DFT results

polar Pca2₁ phase of ZrO2 with 12.5 cat.% Al and 12.5 cat.% Nb, cell and ions relaxed to zero stress, single Zr24Al4Nb4O64 SQS cell by LDA (remark: not checked against measurements) => lattice constant a 5.211 Å, lattice constant b 4.935 Å, lattice constant c 4.980 Å
perovskite LaScO3, (111) film at -2% biaxial strain, space group P21/c, pseudocubic axes a ≤ b ≤ c by PBEsol (remark: not checked against measurements) => lattice constant a 3.972 Å, lattice constant b 4.015 Å, lattice constant c 4.015 Å, volume per formula unit 63.96 Å³, mean bond angle at the anions that join octahedra 148.1 degrees, largest deviation of a cell angle from 90° 1.9 degrees
a random wurtzite Ga0.833In0.167N alloy by r2SCAN => lattice constant a 3.243 Å, lattice constant c 5.272 Å, mean Ga-N bond length 1.958 Å, mean In-N bond length 2.124 Å
layered hexagonal (held flat) AlN with B on 16.7% of the cation sites, clamped to the wurtzite phase's (0001) plane at +3% biaxial strain, one quasi-random Al40B8N48 cell by r2SCAN+rVV10 (remark: not checked against measurements) => lattice constant a 3.109 Å, lattice constant c 4.538 Å
w-AlN:Er with Er at 4.17% of cation sites, cell and ions relaxed to zero stress, single Al46Er2N48 SQS cell by PBEsol (remark: not checked against measurements) => lattice constant a 3.140 Å, lattice constant c 5.009 Å
wurtzite GaN with Gd on 33.3% of the cation sites, (0001) film at -2% biaxial strain, one quasi-random Ga32Gd16N48 cell by PBEsol (remark: not checked against measurements) => lattice constant a 3.337 Å, lattice constant c 5.460 Å
La-substituted polar orthorhombic Hf0.5Zr0.5O2 with La on 6.25% of cation sites and 1.56% of the O sites vacant to compensate it, (001) film, in-plane biaxial strain +1%, a single quasi-random Hf15Zr15La2O63 configuration by r2SCAN (remark: not checked against measurements) => lattice constant a 5.351 Å, lattice constant b 5.128 Å, lattice constant c 5.095 Å
Pca2₁ ZrO2 with 12.5% Y on cation sites and 6.25% F on anion sites, cell and ions relaxed to zero stress, single Zr28Y4O60F4 SQS cell by r2SCAN (remark: not checked against measurements) => lattice constant a 5.311 Å, lattice constant b 5.112 Å, lattice constant c 5.151 Å
AlN (wurtzite), Be content 4.17% and Zr content 4.17% of cation sites, cell and ions relaxed to zero stress, single Al44Be2Zr2N48 SQS cell by LDA (remark: not checked against measurements) => lattice constant a 3.102 Å, lattice constant c 4.936 Å
zincblende Ga0.75Sc0.25N with 4.17% La cation substitution, cell and ions relaxed to zero stress, single Ga34Sc12La2N48 SQS cell by r2SCAN (remark: not checked against measurements) => lattice constant a 4.637 Å
rutile TiO2, (001) film strained 50% of the way to the lattice of SnO2, space group I-4, the ideal rutile cell's axes a ≤ b by PBEsol (remark: not checked against measurements) => lattice constant a 4.681 Å, lattice constant b 4.681 Å, lattice constant c 2.912 Å, volume per formula unit 31.90 Å³
TiO2/SnO2 superlattice (rutile phase, (110) stacking), alternating 1 and 1 cation layers, stress-free, space group Pm, axes of the ideal rutile cell with a ≤ b by LDA (remark: not checked against measurements) => lattice constant a 4.666 Å, lattice constant b 4.666 Å, lattice constant c 3.058 Å, volume per formula unit 33.28 Å³, largest deviation of a cell angle from 90° 0.9 degrees
w-AlN:Sc with Sc at 16.7% of cation sites, (0001) film, in-plane biaxial strain -3%, a single quasi-random Al40Sc8N48 configuration by PBEsol (remark: not checked against measurements) => lattice constant a 3.092 Å, lattice constant c 5.127 Å
w-ZnO:Sr with Sr at 25% of cation sites, cell and ions relaxed to zero stress, single Zn36Sr12O48 SQS cell by r2SCAN (remark: not checked against measurements) => lattice constant a 3.410 Å, lattice constant c 5.371 Å
wurtzite-structure Al0.67Sc0.33N with 18.8% cation-site occupancy by titanium and 6.25% charge-compensating metal-site vacancies, cell and ions relaxed to zero stress, single Al20Sc16Ti9N48 SQS cell by r2SCAN (remark: not checked against measurements) => lattice constant a 3.420 Å, lattice constant c 4.537 Å
perovskite polymorph of BaSnO3, film orientation: (111), biaxial strain: 0%, SG: R-3c, axes: pseudocubic, a ≤ b ≤ c by LDA (remark: not checked against measurements; its symmetry isn't settled) => lattice constant a 4.085 Å, lattice constant b 4.085 Å, lattice constant c 4.085 Å, volume per formula unit 68.15 Å³, mean bond angle at the anions that join octahedra 176.1 degrees
AlN (wurtzite), Sr content 4.17% and Zr content 4.17% of cation sites, cell and ions relaxed to zero stress, single Al44Sr2Zr2N48 SQS cell by PBEsol (remark: not checked against measurements) => lattice constant a 3.170 Å, lattice constant c 5.030 Å
wurtzite Al0.75Sc0.25N doped with Mg on 12.5% of cation sites and charge-compensated by vacancies on 4.17% of the N sites, cell and ions relaxed to zero stress, single Al30Sc12Mg6N46 SQS cell by HSE06 (remark: not checked against measurements) => lattice constant a 3.273 Å, lattice constant c 5.001 Å
KAu5 (P6/mmm) by r2SCAN => lattice constant a 5.742 Å, lattice constant c 4.497 Å; vs lab value: a = 5.663, c = 4.483 Å (diffraction)
perovskite-phase SrTiO3 with Ge occupying 1 of the Ti sites in 8 formula units, fully relaxed, R-3, pseudocubic setting, a ≤ b ≤ c by LDA (remark: not checked against measurements; its symmetry isn't settled) => lattice constant a 3.843 Å, lattice constant b 3.843 Å, lattice constant c 3.843 Å, volume per formula unit 56.77 Å³, mean bond angle at the anions that join octahedra 171.5 degrees, largest deviation of a cell angle from 90° 0.1 degrees
Zn-substituted polar orthorhombic ZrO2 with Zn on 6.25% of cation sites and 3.12% of the O sites vacant to compensate it, cell and ions relaxed to zero stress, single Zr30Zn2O62 SQS cell by LDA (remark: not checked against measurements) => lattice constant a 5.184 Å, lattice constant b 5.020 Å, lattice constant c 5.047 Å
wurtzite AlN with Lu on 33.3% of the cation sites, (0001) film at -2% biaxial strain, one quasi-random Al32Lu16N48 cell by PBEsol (remark: not checked against measurements) => lattice constant a 3.251 Å, lattice constant c 5.217 Å
rock salt GaN with Zn on 8.33% of the cation sites and Nb on 4.17% of the cation sites, stress-free, one quasi-random Ga42Zn4Nb2N48 cell by LDA (remark: not checked against measurements) => lattice constant a 4.207 Å
wz-Zn0.67Mg0.33O with 2.08% of the O sites vacant and no compensating defects, cell and ions relaxed to zero stress, single Zn32Mg16O47 SQS cell by r2SCAN+rVV10 (remark: not checked against measurements) => lattice constant a 3.229 Å, lattice constant c 5.141 Å